Crystal, Symmetry, System, Method, Remark, Result, measured
Mg2Si, Fm-3m, +3% shear strain between [001] and [110], HSE12, -, computed minimum direct band gap 2.614 eV, unstrained Mg2Si (Fm-3m): smallest direct gap = 2.17 eV
GaAl2As3, I-4m2, -, DD-PBE0, -, computed band gap 1.78 eV, -
Na-Ag-Bi compound Na2AgBi, "Cmcm, #63", -, r2SCAN, -, CBM effective mass 0.18 m_0, -
chalcopyrite-type CuPN2, -, uniaxial [001] strain of -3.6%, r2SCAN, without LO-TO splitting, highest phonon wavenumber at q = 0 (without LO–TO splitting) 1036 cm^-1, -
α-V2O5, Pmmn, -, r2SCAN, -, cell parameter a 3.541 angstrom; lattice constant b 11.52 angstrom; ρ_calc 3.386 g/cm³; mean nearest-neighbour distance 1.687 angstrom; maximum distance from V to its first-shell neighbors 2.028 angstrom, "a = 3.562 Å (12 K, X-ray powder diffraction, on the paper's own axes), density = 3.36 g/cm³ (shcherbinaite, synthetic)"
MoSi2-type Au2Al, I4/mmm, +1% biaxial strain in the (001) plane, HSE06, without LO-TO splitting, highest phonon wavenumber at q = 0 (without LO–TO splitting) 182 cm^-1, -
WAl3, P4/mmm, -, r2SCAN+SOC, -, computed band gap 0.00 eV, -
CuGaSSe, "I2_12_12_1, #24", -, Hartree-Fock, -, average volume per atom 23.3 Å3/atom, -
CuNbVO6, P1, -, BEEF-vdW, -, max. atomic spin moment ms 0.580 Bohr magnetons, -
In3AsS2Se4, "Cm, #8", -, LDA, -, average volume per atom 22.8 Å3/atom, -
Ag2ZrCl6 (silver zirconium chloride), "R-3, #148", -, PBEsol, -, E_f -1.24 eV atom⁻¹, -
ordered Cd0.4Hg0.4Zn0.2Se, "Cm, #8", -, Stillinger-Weber (force field), -, lowest Γ-point phonon frequency excluding acoustic modes (imaginary reported as negative) 52.67 cm^-1, -
Zr6PtSb2, P-62m, -, PBEsol, -, lowest Γ-point phonon frequency excluding acoustic modes (imaginary reported as negative) 95.91 cm^-1, -
ordered Ba0.5Sr0.5O2, "Pmmm, #47", periodic 1/1 multilayer, r2SCAN+D3(BJ)-ATM, -, average volume per atom 16.7 Å3/atom, -
Zr-Au-Cu compound ZrAuCu, "I4mm, #107", -, PBEsol, -, direction-averaged ρλ 29.75 10⁻¹⁶ Ω m²; resistivity–mean free path product in the basal plane 24.00 10⁻¹⁶ Ω m²; (ρλ)_c 57.10 10⁻¹⁶ Ω m²; Poisson's ratio from the Hill-averaged bulk and shear moduli 0.387, -
Hg4Cd3Se2Te5, R3m, -, PBEsol, -, elastic stiffness c44 12.18 GPa; Poisson's ratio from the Hill-averaged bulk and shear moduli 0.356; longitudinal sound velocity vl (polycrystalline) 2.975 km s⁻¹; transverse sound velocity vt of the polycrystalline aggregate 1.405 km s⁻¹; ΘD (elastic) 147.3 K, -
ordered InP0.25As0.75, "I-42m, #121", -, AK13, -, direction-averaged hole mass mh (harmonic mean) 0.152 m_0, -
CuAl4Si (copper aluminum silicide), "I4_1/amd, #141", -, LDA, -, density of states N(E) averaged over approximately EF ± 0.4 eV 0.317 states/eV per atom, -
AgMnInTe3 (silver manganese indium telluride), "P1, #1", (100) in-plane biaxial strain of +3%, PBEsol+DMFT, -, maximum long-time d-shell magnetic moment in the paramagnetic phase 4.811 Bohr magnetons; largest unscreened (instantaneous) d-shell local moment 4.832 Bohr magnetons, -
TiGaAs (titanium gallium arsenide), "P4/nmm, #129", -, r2SCAN, -, density of states N(E) averaged over approximately EF ± 0.2 eV 0.634 states/eV per atom; orientationally averaged unscreened plasma frequency 5.132 eV; Drude plasma frequency for light polarized in the basal plane 5.360 eV; ωp ∥ c 4.643 eV; direction-averaged ρλ 10.07 10⁻¹⁶ Ω m²; resistivity–mean free path product in the basal plane 9.506 10⁻¹⁶ Ω m², -
vacancy-ordered double perovskite rubidium hexachlorostannate, -, -, HSE06+BSE, -, Eb^exc of the direct-exciton ground state 1.345 eV; optical gap (lowest bright exciton) 3.179 eV, -
Rb4SiCN4, "C2/m, #12", -, r2SCAN, -, ρ_calc 3.176 g/cm³; mean nearest-neighbour distance 2.013 angstrom; cell parameter a 12.44 angstrom; lattice constant b 6.095 angstrom; c-axis lattice parameter 6.089 angstrom; angle between the a and c axes of the conventional cell 97.15 deg, -
Rb2KInBr4 (rubidium potassium indium bromide), "P2/m, #10", uniaxial [001] strain of +2%, WC, -, elastic strain energy 0.601 meV per atom; axial stress under uniaxial loading (tensile positive) 0.261 GPa, -
LiCaCl3, R3c, -, SevenNet-0 (machine-learned potential), -, average volume per atom 24.1 Å3/atom, -
Ta2CrCu, Fm-3m, -, LDA, -, lowest Γ-point phonon frequency excluding acoustic modes (imaginary reported as negative) 146.4 cm^-1, -
ordered ScAl0.5Ga0.5WO6, "P-3, #147", -, DD-RSH-CAM, -, computed band gap 4.79 eV, -
fcc iridium, -, "under biaxial strain of +1.6% in the (111) plane, other dimensions fixed", r2SCAN, -, room-temperature resistivity 5.7 micro-ohm cm, "unstrained Ir (cubic, Fm-3m): resistivity = 4.7 μΩ cm (273 K)"
HfIr2Cu, P4/mmm, -, TPSS, -, E_f -0.61 eV atom⁻¹, -
Gd3AlC, Pm-3m, -3.6% biaxial strain in the (001) plane, PBEsol, -, ρ_calc 7.755 g/cm³; mean nearest-neighbour distance 2.569 angstrom; distance from gadolinium to the closest atom in its first coordination shell 2.349 angstrom; maximum distance from Gd to its first-shell neighbors 2.478 angstrom; (001) out-of-plane strain 1.722 %, -
tungsten diphosphide, "Cmc2_1, #36", (100) in-plane biaxial strain of -2%, PBEsol, -, "density of states N(E) averaged over approximately EF ± 0.2 eV 0.192 states/eV per atom; elastic strain energy 16.50 meV per atom; average in-plane normal stress (+ tensile, − compressive) -9.297 GPa", -
Ta-V-Mn compound Ta2V3Mn, "R-3m, #166", -, HSE06, -, average volume per atom 14.3 Å3/atom, -
Mo-Cu compound MoCu5, "Cmmm, #65", at the lattice parameters of MoNi5, r2SCAN, -, density of states N(E) averaged over approximately EF ± 0.2 eV 0.845 states/eV per atom, -